First-principles data

compound  space group  system  method  remark  result  experimental value
Nb2O2IBr3  P1  -  DD-r²SCANH  -  theoretical VBM–CBM gap 2.1 eV  -
TaZn6Al  P4/mmm  -  PBEsol  -  volume per atom 15 Å3/atom  -
SrGe2Te3  P-3m1  -  PET-OMAD-S (machine-learned potential)  -  bulk modulus K 44 GPa  -
Cs3PS3  R3m  -1.5% [1-100] uniaxial strain  BLYP  doubtful: it relaxed to a cell whose proportions differ from the given one's by over 8%  strain energy per atom 0.094 meV atom⁻¹; σ (uniaxial, tension positive) -0.089 GPa  -
Ba2MgSb2  Cmc21  -  PBEsol  -  volume per atom 37 Å3/atom  -
Na2Li2Zn2Se3S  Cm  -  r2SCAN  -  bulk modulus K 38 GPa  -
Sr3PdAs4  Immm  +1.2% biaxial strain in the (001) plane  HSE12s  -  strain energy per atom 2.367 meV atom⁻¹; mean biaxial stress (tension positive) 1.146 GPa  -
K2CuGaF6  C2/m  -  r2SCAN  -  static k value 4  -
Sc2Ag2AlGa  Amm2  -  LDA  doubtful: it includes the strain energy of another functional's geometry  energy of mixing ΔE_mix (reference states: ScAgGa and ScAgAl, both in space group P-6m2) -2.055 meV atom⁻¹  -
Sr2AlNbO6 (strontium aluminum niobate)  P4/mmm  -  LDA  doubtful: it includes the strain energy of another functional's geometry  formation enthalpy -3.6 eV per atom  -
ScCd3AlO6  R3m  -  r2SCAN  -  density 5.725 g/cm3; mean distance to the closest neighbouring atom 2.055 angstrom; lattice constant a 3.362 angstrom; length of lattice vector c 44.91 angstrom; mean Cd-site bond distance (CN = 4) 2.156 angstrom  -
SrZnO2 (strontium zincate)  R-3m  -  TASK  -  theoretical VBM–CBM gap 3.8 eV  SrZnO2 (Pnma): band gap 3.95 eV (nanostructure, optical absorption edge)
Sc6NiRu2Ir3  C2/m  -  PBEsol  doubtful: it relaxed to a cell whose proportions differ from the given one's by over 8%  polycrystalline P-wave velocity 5.283 km s⁻¹; aggregate shear-wave velocity V_S 2.841 km s⁻¹; Θ_D (elastic) 375.3 K  -
MoSnSSe3  P3m1  -  HSE06  -  theoretical VBM–CBM gap 0.0 eV  -
In2Ga2S2TeSe  Pm  -  HSE06  -  theoretical lowest direct band-gap energy E_dir 2.037 eV  -
Ca2V2O7  P-1  -1.5% uniaxial strain along [010]  r2SCAN  -  lowest zone-centre optic mode frequency (negative when imaginary) 59.51 cm⁻¹; relative permittivity ε_r (electronic contribution, averaged over directions) 3.803; zero-frequency electronic refractive index (directional average) 1.950  -
MnFeCoSn  Pmmm  lattice parameters set to MnCoRuSn values  PBEsol  without LO-TO splitting  maximum zone-center phonon frequency (no LO-TO splitting) 259 cm⁻¹  -
alpha-PbBiVO5  -  -0.5% [001] uniaxial strain  r2SCAN  -  volume per atom 16 Å3/atom  -
LuPtP  Amm2  -  HSE12s  -  density of states within about 0.4 eV of the Fermi energy 0.290 states/eV per atom  -
MoNi4  R-3m  -  PBEsol  -  volume per atom 12 Å3/atom  MoNi4 (I4/m): volume 11.66 Å³/atom (diffraction)
CaLiBi  I4/mmm  -  PBEsol  -  formation enthalpy -0.7 eV per atom  -
W3Ru5  P-6m2  -  rev-vdW-DF2  -  density of states within about 0.2 eV of the Fermi energy 0.903 states/eV per atom  -
GeBi4STe6  P-3m1  -  HSE06  doubtful: it includes the strain energy of another functional's geometry  formation enthalpy -0.2 eV per atom  -
C4BiSbO6  Cm  -  GW (G0W0@HSE06)  -  theoretical VBM–CBM gap 4.4 eV  -